Simulation summary

formula  space group  functional  cell volume per atom [Å^3/atom]  experiment
Ba₂GaTe₅Y  Cmc2₁, #36  PBE0  36  volume 34.73 Å³/atom (153 K, diffraction)